## InAl2P3 [P3m1], under uniaxial strain of +1% in the [1-100] direction
GFN1-xTB (tight binding) results
volume per atom: 23.2 Å³/atom

## NbMo3Se8 [Pmm2], +1.5% uniaxial strain along [001]
r²SCAN+D3(BJ) results
volume per atom: 20.9 Å³/atom

## TiGe [F-43m]
DFT-LDA results
volume per atom: 23.1 Å³/atom

## ZrGeSb [P4/nmm]
DFT (PBE) results
volume per atom: 21.8 Å³/atom

## Mg4HfSnO8 [P2/m]
SevenNet-l3i5 (machine-learned potential) results
volume per atom: 11.6 Å³/atom

## Au2AgSn3 [R-3c]
DFT (PBE) results
volume per atom: 23.9 Å³/atom

## cubic perovskite CsCdF3 [Pm-3m], under uniaxial strain of +3.6% in the [001] direction
CHGNet 0.3.0+D3(BJ) (machine-learned potential) results
volume per atom: 18.8 Å³/atom

## HfSi2N4 [Cc]
SevenNet-0+D3(BJ) (machine-learned potential) results
volume per atom: 10.7 Å³/atom

## La3LuO6 [Cm]
r2SCAN meta-GGA results
volume per atom: 15.5 Å³/atom

## Hg2ZnTe3 [Imm2], +1% uniaxial strain along [010]
DFT-LDA results
volume per atom: 31.7 Å³/atom

## PbSrZr2O6 [Amm2]
DFT (PBEsol) results
volume per atom: 14.3 Å³/atom

## Ga4N3P [P3m1], -4.5% equibiaxial strain in (10-10)
GFN1-xTB (tight binding) results
volume per atom: 14.7 Å³/atom

## Al3GaH12 [R-3m]
SevenNet-0 (machine-learned potential) results
volume per atom: 11.8 Å³/atom

## InGaN2 [P-4m2]
r2SCAN meta-GGA results
volume per atom: 13.4 Å³/atom

## ThCoGa4 [Cmcm]
PET-OMat-S (machine-learned potential) results
volume per atom: 18.1 Å³/atom

## orthorhombic BaPbO3, under uniaxial strain of -0.5% in the [100] direction
r2SCAN meta-GGA results
volume per atom: 15.8 Å³/atom
lab value: unstrained BaPbO3 (Imma): volume = 15.44 Å³/atom (diffraction)